Computed values

1. gamma-CuBr (#216): HSEsol calculated lowest direct bandgap 2.08 eV, D_calc 5.34 g cm⁻³, energy relative to competing phases -108 meV/atom [experiment: band gap = 2.98 eV (zincblende), density = 5 g/cm³]
2. SrFe2O4 (P21/c): r²SCAN+U calculated band gap 3.4 eV
3. ordered Cs₀.₅K₀.₅GeI₃ (#225), ISPIN = 1: r2SCAN meta-GGA ΔHf -0.9 eV atom⁻¹
4. scandium cobalt boride (ScCoB₂) (#62): GGA-PBE D_calc 5.14 g cm⁻³, energy relative to competing phases 12 meV/atom, E_coh per atom 6.10 eV atom⁻¹, density of states at the Fermi level 0.24 per eV per atom
5. strontium tin hydride (Sr₃SnH₂) (#63): r²SCANh calculated lowest direct bandgap 0.80 eV, D_calc 3.92 g cm⁻³, energy relative to competing phases 1 meV/atom
6. gadolinium nickel copper germanide (Gd₂NiCuGe₂) (#26): r2SCAN meta-GGA ΔHf -0.7 eV atom⁻¹
7. europium rhodium silicide (EuRhSi) (#109): r2SCAN meta-GGA largest local moment 6.68 Bohr magnetons, saturation magnetisation μ_0M_s 0.00 T, magnitude of the spin polarization at the Fermi level 0.0 %, FM stabilisation energy against the most favourable competing order -13 meV per magnetic atom
8. scandium zirconium copper phosphide (Sc₂Zr₂CuP₄) (#187): r2SCAN meta-GGA volume 18 Å³ per atom
9. lithium nickel phosphide (LiNiP) (#129), ISPIN = 1: r2SCAN meta-GGA calculated band gap 0.0 eV
10. rubidium lithium vanadium oxide (Rb₂LiVO₄) (#36): r2SCAN meta-GGA D_calc 3.61 g cm⁻³, energy relative to competing phases -21 meV/atom, E_coh per atom 4.83 eV atom⁻¹
11. LiHgAsO₄ (#82): HSE06 hybrid DFT calculated band gap 3.4 eV
12. potassium cobalt iron oxide (K₅Co₂Fe₃O₁₀) (#75): r²SCAN+U D_calc 3.63 g cm⁻³, energy relative to competing phases 60 meV/atom
13. thallium gold selenide (TlAu₃Se₂) (#164): HSE06 hybrid DFT calculated band gap 1.4 eV
14. KCu₂ClF₅ (#9): r²SCAN+rVV10 largest local moment 0.93 Bohr magnetons, saturation magnetisation μ_0M_s 0.00 T, FM stabilisation energy against the most favourable competing order -48 meV per magnetic atom
15. potassium chromium fluoride (K₃Cr₄F₁₂) (#166): r²SCAN+U+rVV10 D_calc 3.00 g cm⁻³, energy relative to competing phases 106 meV/atom
16. Ra2BaTeO6 (R-3): HSE06 hybrid DFT calculated lowest direct bandgap 5.13 eV
17. strontium nickel oxide (SrNi₂O₅) (#15): r2SCAN meta-GGA ΔHf -1.5 eV atom⁻¹
18. CsBF₄ (#62): r2SCAN meta-GGA magnetic moment per atom 0.0 μB per atom
19. Zr₃SbH (#194): r2SCAN meta-GGA magnetic moment per atom 0.1 μB per atom
20. TiIrSn (F-43m): r2SCAN meta-GGA shear modulus μ 42 GPa, Young's modulus E 116 GPa
21. sodium strontium copper arsenide (NaSr₂Cu₃As₃) (#189): r²SCAN+rVV10 incompressibility 62 GPa
22. yttrium nickel silicide (Y₂Ni₃Si₅) (#72): r2SCAN meta-GGA volume 15 Å³ per atom
23. rubidium zinc chromium fluoride (Rb₂ZnCrF₆) (#123): GGA-PBEsol ΔHf -2.5 eV atom⁻¹
24. iron tungsten oxide (Fe₂WO₆) (#141): GGA-PBE D_calc 4.00 g cm⁻³, energy relative to competing phases 1229 meV/atom, E_coh per atom 4.55 eV atom⁻¹, density of states at the Fermi level 0.30 per eV per atom
25. copper sulfide (Cu₂S) (#15): r2SCAN meta-GGA ΔHf -0.2 eV atom⁻¹ [experiment: Cu2S (α): formation enthalpy = -79.5 kJ/mol (298.15 K)]
26. CaAu6Si2 (I4/mmm): r2SCAN meta-GGA shear modulus μ 24 GPa, Young's modulus E 68 GPa
27. RuOF2 (Pm): r²SCAN+rVV10 volume 12 Å³ per atom
28. cesium nickel iodide (Cs₂NiI₆) (#225): r2SCAN meta-GGA D_calc 4.88 g cm⁻³, energy relative to competing phases 66 meV/atom, E_coh per atom 2.38 eV atom⁻¹
29. rubidium gold zinc antimonide (RbAuZnSb₂) (#131): r²SCAN+rVV10 volume 28 Å³ per atom
30. lithium strontium gallium nitride (LiSrGaN₂) (#10): r2SCAN meta-GGA ΔHf -0.7 eV atom⁻¹
31. silver erbium sulfide (AgErS₂) (#109): r2SCAN meta-GGA volume 21 Å³ per atom
32. cesium bismuth chloride (Cs₃Bi₂Cl₉) (#164): DD-RSH-CAM with spin-orbit coupling calculated band gap 3.9 eV [experiment: Cs3Bi2Cl9 (Pnma): optical gap = 3.02 eV (UV-vis absorption)]